Simulation summary

## Mn$_2$HfSe$_6$ (P$\bar{3}$m1, No. 164)
r2SCAN+rVV10 results
rigidity modulus: 23 GPa
tensile modulus: 57 GPa

## β-Y$_5$Mg$_{24}$
r2SCAN results
remark: the magnetic order is undecided
highest magnetic moment on any atom: 0.13 μB
magnetisation μ$_{0M}$: 0.01 T
abs((N_↑ − N_↓)/(N_↑ + N_↓)) at E$_F$: 11 %

## ZnBeTe$_2$ (P$\bar{4}$m2, No. 115)
HSEsol results
magnetization M: 0.00 μ_B/atom

## Ba2SrTeO6 (R-3), (01-12) surface
HSE06, as a correction to r2SCAN results
remark: from the mean of two faces 0.7 eV apart; about 1.2 eV less on a face of like energy
IP_HSE06: 5.57 eV
electron affinity χ calculated with HSE06: 0.29 eV

## Al$_{31}$Ge$_{16}$AsTe$_{16}$ (P2, No. 3)
r2SCAN results
formation energy from the elements: -0.24 eV/atom

## ZnRh2O4 (Fd-3m)
r2SCAN results
theoretical energy band gap: 1.38 eV
observed: band gap = 2.1 eV (normal spinel, approximate value, ligand-field gap)

## La$_3$Se$_4$ (I$\bar{4}$3d, No. 220)
r2SCAN results
formation energy from the elements: -2.30 eV/atom
observed: formation enthalpy = -1340 kJ/mol (298 K)

## Sr$_7$Cu$_{16}$GaO$_{24}$ (P1, No. 1)
r2SCAN+U results
atomic volume: 13.1 Å3/atom

## ordered LiBr$_{0.2}$Cl$_{0.8}$ (R$\bar{3}$m, No. 166)
r2SCAN results
atomic volume: 17.5 Å3/atom

## (10$\bar{1}$3) ZrFe$_3$Ge$_2$ surface (P6$_3$/mmc, No. 194)
r2SCAN results
work function φ: 4.50 eV

## GdMoO$_4$F (P2$_1$/c, No. 14)
r2SCAN results
remark: the magnetic order is undecided
highest magnetic moment on any atom: 6.85 μB
magnetisation μ$_{0M}$: 0.00 T
energy of the lowest non-ferromagnetic order relative to the ferromagnetic state: 0.0 meV per magnetic atom

## half-Heusler LiMgSb (F-43m), (211) surface
r2SCAN+rVV10 results
surface energy: 0.81 J m⁻²

## MgGa$_2$GeN$_4$ (Pmn2$_1$, No. 31)
r2SCAN+rVV10 results
D$_{calc}$: 5.29 g/cc
E$_{compound}$ − E$_{competing}$ phases: 4 meV per atom
cohesion energy: 4.64 eV/atom

## Li$_{24}$Mn$_3$GeCl$_{32}$ (I4/mmm, No. 139)
r2SCAN+U results
remark: the magnetic order is undecided
magnetization M: 0.08 μ_B/atom

## AgBiO2 (P21/m)
r2SCAN results
rigidity modulus: 17 GPa
tensile modulus: 45 GPa

## W2Ir3B5 (P-6m2)
r2SCAN results
atomic volume: 10.9 Å3/atom